Computed values

When orthorhombic AlOCl (Pmmn) is calculated with r²SCAN+rVV10, the volume is 14.7 Å³/atom. Experimentally, AlOCl (Pmmn) has a volume of 16.71 Å³/atom (diffraction).
When rhombohedral TlBO₃(101̄4) (R3̄c) is calculated with band alignment in G0W0 (on r²SCAN's bands), the ionisation energy by G0W0 is 8.24 eV.
We ran DFT-r2SCAN on tetragonal PaV₂Ge₂C (P4/mmm) and found that its energy of formation is -0.57 eV/atom.
We ran the study of a defect in HSE06 (with r²SCAN+rVV10's lattice and size correction) on an antimony substitutional on tin (SbSn) in monoclinic SnCl₄ (P2₁/c) and found that its defect's acceptor level by HSE06, above the valence-band top is 2.96 eV, its defect's deepest level by HSE06, from the nearer band edge is 2.24 eV and its dopant donor level below the conduction-band bottom, by HSE06 is 2.58 eV.
When TcP (P213) (no spin) is calculated with DFT-r2SCAN, the volume is 13.8 Å³/atom.
When monoclinic KCuSi₁₀O₂₁ (P2/c) is calculated with DFT-HSE06, the computed band gap is 3.20 eV.
We ran DFT-r2SCAN on trigonal Pb₂PoO₆ (P3̄1m) and found that its energy of formation is -0.95 eV/atom.
When Ba4CuScHf2O9Se (P4/nmm) is calculated with DFT-HSE06, the computed least direct gap is 2.86 eV and the computed band gap with spin-orbit coupling is 2.77 eV.